monoclinic C10H10Cl4N4Zn (C2/c) by r²SCAN+rVV10 => calculated minimum direct band gap 3.82 eV
orthorhombic Mg2GaPN4 (Pmn21) by HSE => calculated minimum direct band gap 4.05 eV, calculated band gap with SOC 4.05 eV
Ac2Ti2O7 (Cmc21) by r²SCAN => calculated minimum direct band gap 3.33 eV, calculated band gap with SOC 3.24 eV
tetragonal Sr3ZnON2 (P4/mmm) by HSE => calculated minimum direct band gap 1.95 eV, calculated band gap with SOC 1.83 eV
monoclinic lithium calcium scandium selenide LiCa2ScSe4 (P2/m) by r²SCAN => calculated minimum direct band gap 1.27 eV
orthorhombic strontium aluminum sulfide SrAl4S7 (Pmn21) by HSE => calculated minimum direct band gap 4.44 eV, calculated band gap with SOC 4.41 eV
tetragonal Ba2InO3F (P4/nmm) by GW (G0W0 from r²SCAN) => calculated minimum direct band gap 4.96 eV, quasiparticle residue at the top of the valence band 0.78, quasi-particle pole strength at the conduction band bottom 0.84, calculated band gap with SOC 4.23 eV, calculated minimum direct band gap with spin-orbit coupling 4.91 eV [experiment: band gap 4.28 eV (powder, diffuse reflectance)]
La6CrO12 (R-3) by r²SCAN => calculated minimum direct band gap 1.15 eV
triclinic C11H19ClN2Pd (P-1) by HSE => calculated minimum direct band gap 3.89 eV, calculated band gap with SOC 3.73 eV
C12H18O5 (P-1) by HSE => calculated minimum direct band gap 4.43 eV, calculated band gap with SOC 4.44 eV
cubic strontium gallium ruthenium oxide Sr2GaRuO6 (Fm-3m) by r²SCAN => calculated minimum direct band gap 1.17 eV
monoclinic lithium tin sulfide Li2SnS3 (C2/c) by HSE => calculated minimum direct band gap 2.37 eV, calculated band gap with SOC 2.32 eV, calculated minimum direct band gap with spin-orbit coupling 2.37 eV [experiment: band gap 2.38 eV]
hexagonal scandium zinc phosphide ScZn3P3 (P63/mmc) by r²SCAN => calculated minimum direct band gap 0.79 eV
triclinic CaV4O4(PO4)4 (P-1) by HSE => calculated minimum direct band gap 1.67 eV
monoclinic sodium neptunium fluoride Na2NpF6 (C2) by HSE => calculated minimum direct band gap 4.08 eV
triclinic AgInCr2O8·2H2O (P-1) by HSE => calculated minimum direct band gap 2.77 eV, calculated band gap with SOC 2.74 eV